Calculations on Sr3Al2Sn4 (C2/m) with r²SCAN (remark: without LO-TO splitting) yield a highest Γ-point phonon frequency of 263 cm^-1.
Calculations on NiCo$_2$HfO$_6$ (R3, No. 146) ((0001)-plane biaxial strain: +0.8%) with HISS yield an electron effective mass m* of 1.28 m₀.
With r²SCAN, we obtain for Ag$_{12}$Sn$_2$BiAs (I4/mmm, No. 139) an E$_f$ of 0.07 eV per atom.
With r²SCAN, we obtain for NbCo$_2$ (P6$_3$/mmc, No. 194) (uniaxially strained by -0.5% along [0001]) a density of states within about 0.4 eV of the Fermi energy of 1.317 states/eV per atom, a spin polarization near the Fermi level of -11.88 % and a highest spin magnetic moment among all atomic sites of 1.509 μB.
With PET-OMAD-S (machine-learned potential), we obtain for ZnZrPd$_2$ (P6$_3$/mmc, No. 194) a cell volume per atom of 16.6 Å³/atom.
Calculations on MnCoPd$_2$Ge$_8$ (I4mm, No. 107) with HSE06 (remark: not the ground state) yield a calculated energy band gap of 0.00 eV.
With GW (G0W0 from HSE06), we obtain for Ba$_3$SrTaNbO$_9$ (P3m1, No. 156) ((0001) plane strained biaxially by +3%, remaining dimensions unchanged) a calculated minimum direct band gap of 5.230 eV.
With PBEsol+DMFT, we obtain for hexagonal strontium nickelate a highest long-lived on-site d-electron moment in the paramagnetic (PM) phase of 0.000 μB and a max. instantaneous d moment of 1.175 μB.
As measured, C6H12 (P21/c) at ambient pressure has a volume of 8.02 Å³/atom (110 K, diffraction). Calculations on C$_6$H$_{12}$ (P2$_1$/c, No. 14) (pressurized to 1 GPa) with r²SCAN+D3(BJ) yield a cell volume per atom of 6.8 Å³/atom.
When Zn2NF (phase not stated) is measured, the band gap is 2.8 eV. With HSE06, we obtain for Zn2NF (I41/amd) a calculated energy band gap of 1.63 eV.
With HSEsol, we obtain for LiCa$_2$AgCl$_6$ (R3, No. 146) (pressurized to 2 GPa) a photon energy at which the absorption coefficient reaches 10 μm⁻¹ of 6.405 eV, a spectral reflectance at 589 nm of 7.731 %, an index of refraction n for 589 nm light of 1.770, an extinction coefficient k at 589 nm of 0.000, an index of refraction n for 193 nm light of 2.318 and an extinction coefficient k at 193 nm of 0.160.
With PBEsol, we obtain for Co$_2$Pt$_2$Fe (Imm2, No. 44) a density of states within about 0.2 eV of the Fermi energy of 0.893 states/eV per atom, a spin polarization near the Fermi level of -45.47 % and a highest spin magnetic moment among all atomic sites of 2.754 μB.
With HSE06, we obtain for Mg$_2$CdHgTe$_4$ (I$\bar{4}$, No. 82) ((001)-plane biaxial strain: +3%) a cell volume per atom of 35.1 Å³/atom.
With DD-PBE0, we obtain for C6Cl2N2S4 (P21/c) a calculated energy band gap of 2.02 eV.
With SCAN, we obtain for A15 V$_3$Au (uniaxially strained by +0.5% along [001]) a density of states within about 0.2 eV of the Fermi energy of 1.535 states/eV per atom.
With EAM (force field), we obtain for FePt$_2$Ni (P4/mmm, No. 123) ((001)-plane biaxial strain: -1.5%) a cell volume per atom of 12.7 Å³/atom.